{"compound": "tetragonal As3 In5 N2", "space_group": "I-4m2", "method": "r2SCAN", "volume [Å³ per atom]": 22.4}
{"compound": "Li5GaO4", "space_group": "P2/m", "method": "WC", "volume [Å³ per atom]": 8.4, "experiment": "Li5GaO4 (Pbca): volume = 9.60 Å³/atom (diffraction)"}
{"compound": "tetragonal Hf2 Pt1 Zr1", "space_group": "P4/mmm", "method": "r2SCAN", "volume [Å³ per atom]": 20.2}
{"compound": "BaCa4Bi2O2", "space_group": "Pmm2", "method": "r2SCAN", "volume [Å³ per atom]": 26.4}
{"compound": "GeSi10C", "space_group": "P3m1", "method": "HSE12s", "volume [Å³ per atom]": 18.6}
{"compound": "B2 CoSi", "method": "MACE-MPA-0 (machine-learned potential)", "volume [Å³ per atom]": 10.4}
{"compound": "monoclinic Li1 O3 V1", "space_group": "Cm", "method": "PBEsol", "volume [Å³ per atom]": 15.3}
{"compound": "PtNO2F6", "space_group": "Cmmm", "system": "at 4.5 GPa", "method": "rVV10", "volume [Å³ per atom]": 11.5}
{"compound": "orthorhombic PtSi", "space_group": "Pnma", "method": "HISS", "volume [Å³ per atom]": 14.7, "experiment": "volume = 14.95 Å³/atom (diffraction)"}
{"compound": "tetragonal Co1 Fe2", "space_group": "I4/mmm", "method": "r2SCAN+rVV10", "volume [Å³ per atom]": 11.4}
{"compound": "RbKAu4P2", "space_group": "I-4", "method": "r2SCAN", "volume [Å³ per atom]": 31.4}
{"compound": "tetragonal Al1 Cu1 Ru2", "space_group": "P4mm", "method": "r2SCAN+rVV10", "volume [Å³ per atom]": 12.9}